Calculated properties

Formula & Space group & System & Method & Result & experimental value \\
\hline
GeO2 & C2/m & temperature: 300 & Boltzmann equation in the hybrid HSE06 & average lattice thermal conductivity at 300 K from the Boltzmann transport equation (HSE06) 29.90 W/m-K; HSE06 lattice thermal conductivity along the least conductive direction at 300 K 18.51 W/m-K; κL,max/κL,min (HSE06, 300 K) 2.5; mean phonon Γ/ω (HSE06, 300 K) 0.9 %; coherence fraction κC/κL at 300 K (HSE06, BTE) 1.74 % & GeO2 (P42/mnm): thermal conductivity 52.9 W/(m K) (film, 1100 nm, along c, 300 K, time-domain thermoreflectance) \\
AgAsS & Pnma & - & r2SCAN & r2SCAN electron-phonon coupling constant λ at a doping of 0.05 holes per atom 0.28; logarithmic average phonon frequency ω_log at 0.05 holes per atom in r2SCAN 7.9 meV; r2SCAN superconducting transition temperature from anisotropic theory with 0.05 holes per atom 0.0 K; SC transition temperature (r2SCAN, hole-doped, 0.05 h⁺/atom) 0.0 K & - \\
moissanite-6H (silicon carbide) & - & - & Boltzmann equation in r²SCAN & κL,max/κL,min at 300 K (r2SCAN, BTE) 1.57; smallest principal value of the lattice thermal conductivity tensor at 300 K from the Boltzmann transport equation with r²SCAN 267.52 W/m-K; r2SCAN average phonon linewidth-to-frequency ratio at 300 K 0.1 %; average lattice thermal conductivity at 300 K from the Boltzmann transport equation with r2SCAN 369.78 W/m-K & thermal conductivity 5 W/(cm K) (6H, 300 K) \\
SnOF₂ & C2/c & - & r2SCAN & magnetization M 0.00 μ_B/atom & - \\
Mo₂RuAl₄B₂ & I-4m2 & - & r2SCAN & magnetization M 0.00 μ_B/atom & - \\
In2Ge2O7 & Fd-3m & - & HSE06 & clamped-ion dielectric permittivity ε(∞) 4.06; lowest zone-centre optical mode frequency 42 cm-1; highest Γ-point phonon frequency including LO–TO splitting 829 cm-1 & - \\
TiNi₄Be₈ & I4/mmm & - & r2SCAN & cell volume per atom 9.3 Å³ per atom & - \\
TaMo₂ & P4/mmm & - & r2SCAN & G-modulus 107 GPa; Young's modulus E 282 GPa & - \\
beta-gallium oxyhydroxide & Pmn2₁ & - & r2SCAN & cell volume per atom 7.9 Å³ per atom & GaO(OH) (Pnma): volume 8.22 Å³/atom (293 K, diffraction) \\
Sn₅P₁₂S₅ & P2₁ & - & r²SCAN+rVV10, at 0 K, by one route & spontaneous polarization 34.3 μC/cm2 & - \\
scandium(III) selenide & R-3c & - & r2SCAN & G-modulus 33 GPa; Young's modulus E 87 GPa & - \\
AgAlSi2As2P2 & P-4 & - & r2SCAN & magnetization M 0.00 μ_B/atom & - \\
RbSnBi & C222₁ & - & r2SCAN & magnetization M 0.00 μ_B/atom & - \\
TiNbRu₂ & Fm-3m & - & linear response in PBEsol & dimensionless e-ph coupling constant 1.38 & - \\
CsRbCdSiSe₄ & C2/c & - & r²SCAN+rVV10 & bulk modulus B 25 GPa & - \\
Ti₂NbB₆ & P6/mmm & - & r2SCAN & formation energy -1.02 eV/atom & - \\
BeRh₂O₄ & Fd-3m & - & r2SCAN & crystallographic density Dx 6.92 g cm⁻³; energy above the convex hull of competing phases 147 meV atom⁻¹; cohesive energy per atom 5.08 eV/atom & - \\
tribarium silicate & Pa-3 & - & r²SCAN0 & cell volume per atom 17.2 Å³ per atom & Ba3SiO5 (I4/mcm): volume 16.62 Å³/atom (diffraction) \\
HgTaHS2 & R3m & - & HSE06 & computed minimum direct band gap 0.92 eV & - \\
KTlTi₂V₂O₁₀ & Pna2₁ & - & r²SCAN+U & crystallographic density Dx 4.13 g cm⁻³; energy above the convex hull of competing phases 5 meV atom⁻¹ & - \\
Li₇MgCu₄Ge₃Si(221) surface & P-42m & - & r²SCAN+rVV10 & surface energy 1.20 J m-2 & - \\
CoZn₃(01-12) surface & R3 & - & r2SCAN & surface energy 1.35 J m-2 & - \\
PdGa2 & Fm-3m & (331) surface & r2SCAN & surface energy 1.03 J m-2 & - \\
Ge₅Te₄I & R-3m & - & r²SCAN+rVV10 & plasma frequency along the a axis 3.38 eV; plasma frequency along the b axis 3.38 eV; c-axis plasma frequency 4.53 eV; free-carrier plasma frequency along the direction where it is highest 4.53 eV & - \\